{"formula": "Sc2MnNi2Sn", "sg": "P-3m1", "xc": "MACE-MPA-0 (machine-learned potential)", "elastic tensor component C44 [GPa]": 37.63, "Hill-averaged Poisson ratio": 0.309, "polycrystalline longitudinal sound velocity [km s⁻¹]": 4.430, "shear sound speed (polycrystalline) [km s⁻¹]": 2.329, "Debye temperature from elastic constants [K]": 305.8}
{"formula": "rhombohedral AuYTe2", "sg": "R-3m, No. 166", "xc": "DFT-LDA", "lowest optical phonon frequency at Γ (imaginary shown as negative) [1/cm]": 26.69}
{"formula": "orthorhombic Zr2PbBaO6", "sg": "Imm2, No. 44", "xc": "DFT (r2SCAN)", "hole effective mass (harmonic mean over directions) [mₑ]": 1.224, "largest normal-mode wavenumber at the simulation cell's Brillouin-zone center [1/cm]": 795.6}
{"formula": "orthorhombic Al3Ga2P3As2", "sg": "Imm2, No. 44", "xc": "PET-OMAD-S (machine-learned potential)", "remark": "without LO-TO splitting", "highest Γ-point phonon frequency [1/cm]": 423}
{"formula": "hexagonal Rh3BaB2", "sg": "P6/mmm, No. 191", "xc": "PET-MAD-S 1.6 (machine-learned potential)", "elastic tensor component C44 [GPa]": 65.29, "Hill-averaged Poisson ratio": 0.282, "polycrystalline longitudinal sound velocity [km s⁻¹]": 5.654, "shear sound speed (polycrystalline) [km s⁻¹]": 3.115, "Debye temperature from elastic constants [K]": 427.9}
{"formula": "rhombohedral Mg3Hg4Se2Te5", "sg": "R3m, No. 160", "xc": "DFT (PBEsol)", "lowest optical phonon frequency at Γ (imaginary shown as negative) [1/cm]": 13.19}
{"formula": "rhombohedral AlCdSbSe", "sg": "R3m, No. 160", "xc": "DFT (PBEsol)", "average volume per atom [Å3/atom]": 28.4}
{"formula": "tetragonal NiPt2Ta", "sg": "I4/mmm, No. 139", "xc": "SevenNet-l3i5 (machine-learned potential)", "bulk elastic modulus [GPa]": 219}
{"formula": "trigonal ZnSn2Pb2Te5", "sg": "P3m1, No. 156", "xc": "hybrid DFT (HSE06)", "calculated smallest direct gap [eV]": 1.002, "hole effective mass (harmonic mean over directions) [mₑ]": 1.288}
{"formula": "tetragonal TcLiRb2O4", "sg": "I-4, No. 82", "xc": "hybrid DFT (HSE06)", "formation energy from the elements [eV atom⁻¹]": -1.66}
{"formula": "trigonal SrMg2SbBi", "sg": "P3m1, No. 156", "xc": "PET-OMAD-S (machine-learned potential)", "average volume per atom [Å3/atom]": 30.4}
{"formula": "LiMgH3", "sg": "R3c", "xc": "DFT (r2SCAN)", "ε_s": 10.1}
{"formula": "monoclinic Au2KCs3AsP", "sg": "Pm, No. 6", "case": "under biaxial strain of -1% in the (001) plane", "xc": "DFT (r2SCAN)", "remark": "doubtful", "ε_s": 12.7}
{"formula": "tetragonal Ag2ScSb", "sg": "P4/mmm, No. 123", "xc": "OFR2", "DOS within ~0.2 eV of E_F [states/eV per atom]": 0.320, "mean Fermi speed [10⁵ m/s]": 5.407}
{"formula": "rhombohedral AuAg3Se2", "sg": "R32, No. 155", "xc": "DFT (r2SCAN)", "CBM effective mass [mₑ]": 0.41}
{"formula": "TiAuAg2", "sg": "I4/mmm", "xc": "optB88-vdW", "formation energy from the elements [eV atom⁻¹]": -0.06}
{"formula": "tetragonal CdPb4S3Se2", "sg": "I4mm, No. 107", "xc": "DFT (r2SCAN)", "average volume per atom [Å3/atom]": 26.7}
{"formula": "beta-platinic oxide", "case": "-4.5% uniaxial deformation along [001], cell otherwise fixed", "xc": "DD-r2SCANH", "calculated bandgap energy [eV]": 1.72, "experiment": "PtO2 (P-3m1): band gap = 1.8 eV (nanostructure, quoted from Jin et al.)"}
{"formula": "Ru (elemental ruthenium)", "case": "-1.5% uniaxial strain parallel to [0001]", "xc": "EAM (force field)", "average volume per atom [Å3/atom]": 13.5, "experiment": "unstrained Ru (P63/mmc): volume = 13.57 Å³/atom (diffraction)"}
{"formula": "monoclinic disilver carbonate", "xc": "DFT (r2SCAN)", "average volume per atom [Å3/atom]": 12.5, "experiment": "volume = 12.57 Å³/atom (diffraction)"}
{"formula": "trigonal Ta3TiC2P2", "sg": "P3m1, No. 156", "xc": "MACE-MPA-0 (machine-learned potential)", "average volume per atom [Å3/atom]": 13.1}
{"formula": "TiVC2", "sg": "R3m", "xc": "hybrid DFT (HSE06)", "lowest optical phonon frequency at Γ (imaginary shown as negative) [1/cm]": 240.9}
{"formula": "trigonal V4CN", "sg": "P-3m1, No. 164", "xc": "DFT (PBEsol)", "DOS within ~0.2 eV of E_F [states/eV per atom]": 0.539, "isotropic shear modulus μ (Hill approximation) [GPa]": 135.5, "Young's modulus E in the Hill approximation [GPa]": 343.1, "elastic tensor component C11 [GPa]": 484.0, "elastic tensor component C12 [GPa]": 122.9, "elastic tensor component C13 [GPa]": 127.9}
{"formula": "trigonal CuAgF6", "sg": "P312, No. 149", "case": "+1.2% shear deformation between [11-20] and [1-100]", "xc": "LDA+U", "remark": "doubtful: a missing or small moment may come from starting with too little spin, or none", "highest spin magnetic moment among all atomic sites [μB]": 0.000, "strain energy [meV/atom]": 0.105, "shear stress σ_s [GPa]": 0.240}